Simulation summary

[r2SCAN-L] InBiS2 (C2/m): N(E) within ~0.2 eV of EF = 0.143 states/eV per atom
[hybrid DFT (HSE06)] magnesium telluride (MgTe) (Fm-3m), under uniaxial strain of +1% in the [001] direction, other dimensions fixed: calculated band-gap energy = 0.98 eV; vs expt.: unstrained MgTe (F-43m): band gap = 3.5 eV (quoted in the Experimental column of Table 1)